{"compound": "tetragonal Cu3NbO4", "space_group": "I-42m", "method": "HSE", "energy of formation [eV per atom]": -1.3}
{"compound": "In2Al4As5P", "space_group": "P3m1", "method": "PET-MAD-S 1.6 (machine-learned potential)", "volume [Å³ per atom]": 24}
{"compound": "cubic TaRuCoGa", "space_group": "F-43m", "system": "under biaxial strain of +2% in the (111) plane", "method": "r²SCAN", "volume [Å³ per atom]": 14}
{"compound": "Ba4Hf3Te10", "space_group": "I4/mmm", "method": "PET-MAD-S 1.6 (machine-learned potential)", "energy of formation [eV per atom]": -1.4}
{"compound": "rhombohedral ordered MgSn0.5Ge0.5S3", "space_group": "R3", "method": "HSE06+D3(BJ)", "calculated band gap [eV]": 2.1}
{"compound": "monoclinic SnMo2Se4Te2", "space_group": "Cm", "method": "BEEF-vdW", "calculated band gap [eV]": 0.0}
{"compound": "tetragonal AuSn", "space_group": "P4/mmm", "method": "PBEsol+SOC", "density of states within about 0.2 eV of the Fermi level [states/eV per atom]": 0.441, "mean Fermi velocity [10⁵ m/s]": 11.66}
{"compound": "beta-dichromium nitride", "system": "ε_[0001] = -1.6%, uniaxial", "method": "CHGNet 0.3.0 (machine-learned potential)", "energy relative to the unstrained cell [meV/atom]": 0.732, "uniaxial stress, positive in tension [GPa]": -1.608}
{"compound": "Zr2Ge", "space_group": "P4/nmm", "method": "PET-MAD-S 1.6 (machine-learned potential)", "volume [Å³ per atom]": 20}
{"compound": "orthorhombic TlPbI2Br", "space_group": "Pmmm", "system": "0.5 GPa", "method": "PET-OMAD-S (machine-learned potential)", "volume [Å³ per atom]": 39}
{"compound": "tetragonal MgSn2S2Se", "space_group": "I4mm", "method": "r²SCAN", "energy of formation [eV per atom]": -0.7}
{"compound": "cubic Sr6TaO8", "space_group": "Fm-3m", "system": "under biaxial strain of -1% in the (001) plane", "method": "r²SCAN", "density of states within about 0.4 eV of the Fermi level [states/eV per atom]": 0.300, "energy relative to the unstrained cell [meV/atom]": 2.176, "mean in-plane stress, positive in tension [GPa]": -1.703}
{"compound": "triclinic Fe4Co6Pd5Pt", "space_group": "P-1", "method": "EAM (force field)", "bulk modulus [GPa]": 178}
{"compound": "orthorhombic CsInZnSe2", "space_group": "Cmme", "method": "GAM", "remark": "doubtful: it includes the strain energy of another functional's geometry", "energy of formation [eV per atom]": -0.5}
{"compound": "tetragonal Ir2PbB2", "space_group": "I4/mmm", "method": "r²SCAN", "energy of formation [eV per atom]": 0.0}
{"compound": "Zr2SiC", "space_group": "P63/mmc", "method": "r2SCAN-L", "calculated band gap [eV]": 0.0}
{"compound": "orthorhombic NaAs3O4I2", "space_group": "Amm2", "system": "8 GPa", "method": "HSE", "lattice constant a [Å]": 5.070, "lattice constant b [Å]": 5.093, "lattice constant c [Å]": 11.94, "density [g/cm³]": 6.090, "mean distance to the nearest neighbour [Å]": 2.217, "shortest distance from O to its first shell of neighbours [Å]": 1.930}
{"compound": "orthorhombic Fe3Se", "space_group": "Cmcm", "method": "GGA-PBEsol", "net moment [μB per atom]": 1.5}
{"compound": "CdClI", "space_group": "Cm", "system": "Cm order with 50% unlike pairs", "method": "HSE06+D3", "volume [Å³ per atom]": 31}
{"compound": "tetragonal MnPt6In", "space_group": "P4/mmm", "system": "+1.8% [110]/[001] shear strain", "method": "GGA-PBEsol", "reflectance at 589 nm [%]": 62.45, "refractive index at 589 nm": 3.875, "extinction coefficient at 589 nm": 4.184, "refractive index at 193 nm": 1.791, "extinction coefficient at 193 nm": 1.729}
{"compound": "cubic K2ZrTaC6", "space_group": "Fm-3m", "method": "r²SCAN", "density [g/cm³]": 4.207, "mean distance to the nearest neighbour [Å]": 2.322, "lattice constant a [Å]": 8.737, "mean distance from the C site to its 2 nearest neighbours [Å]": 2.184}
{"compound": "tetragonal HoY2O4I", "space_group": "P4/mmm", "system": "keeping the HoBi2O4I lattice", "method": "mBEEF", "largest spin moment on one atom [μB]": 3.834}
{"compound": "cubic ZrAuCuIn", "space_group": "F-43m", "method": "GGA-PBEsol", "volume [Å³ per atom]": 18}
{"compound": "monoclinic Pb2Sn2HgS5", "space_group": "Cm", "method": "r²SCAN", "energy of formation [eV per atom]": -0.5}
{"compound": "tetragonal zinc(II) selenide", "space_group": "P42/mnm", "system": "under biaxial strain of -1.5% in the (100) plane", "method": "MACE-MPA-0 (machine-learned potential)", "energy relative to the unstrained cell [meV/atom]": 1.646, "mean in-plane stress, positive in tension [GPa]": -0.763}
{"compound": "trigonal Sn2PtTe6", "space_group": "P-3m1", "system": "under biaxial strain of -3.6% in the (10-10) plane", "method": "HSEsol", "calculated band gap [eV]": 0.0}
{"compound": "tetragonal BeMn3Te4", "space_group": "P-4m2", "system": "ε_[110] = +2.25%, uniaxial", "method": "GGA-PBEsol", "mean electron mass [electron masses]": 4.62}
{"compound": "orthorhombic Hf4Mn", "space_group": "Ibam", "system": "under biaxial strain of +1% in the (001) plane", "method": "DFT-LDA", "remark": "doubtful: the smearing may have much effect on the result", "net moment [μB per atom]": 0.0}
{"compound": "tetragonal TiCo2Al", "space_group": "P4/mmm", "method": "r²SCAN", "remark": "doubtful: differences from other cells or methods may come from unequal k-meshes, smearings or other settings", "shear modulus (Hill average) [GPa]": 72.05, "Young's modulus (Hill average) [GPa]": 192.6, "elastic constant C11 [GPa]": 241.4, "elastic constant C12 [GPa]": 204.5, "elastic constant C13 [GPa]": 137.9, "elastic constant C33 [GPa]": 320.1}
{"compound": "tetragonal ordered Cd0.5Hg0.5SnS2", "space_group": "I-42m", "method": "DFT-LDA", "remark": "doubtful: it includes the strain energy of another functional's geometry", "energy of formation [eV per atom]": -0.3}
{"compound": "WZ indium(III) phosphide", "system": "+2.25% [0001]/[1-100] shear strain", "method": "GGA-PBEsol", "hole mass (harmonic mean over directions) [m_e]": 0.147, "energy relative to the unstrained cell [meV/atom]": 1.061, "shear stress [GPa]": 0.600, "measured": "InP (P63mc): hole mass 0.25 m_e (nanostructure, in the basal plane, magneto-photoluminescence up to 29 T)"}
{"compound": "monoclinic NiGeF4", "space_group": "C2/c", "method": "HSE", "remark": "doubtful: it includes the strain energy of another functional's geometry", "energy of formation [eV per atom]": -2.2}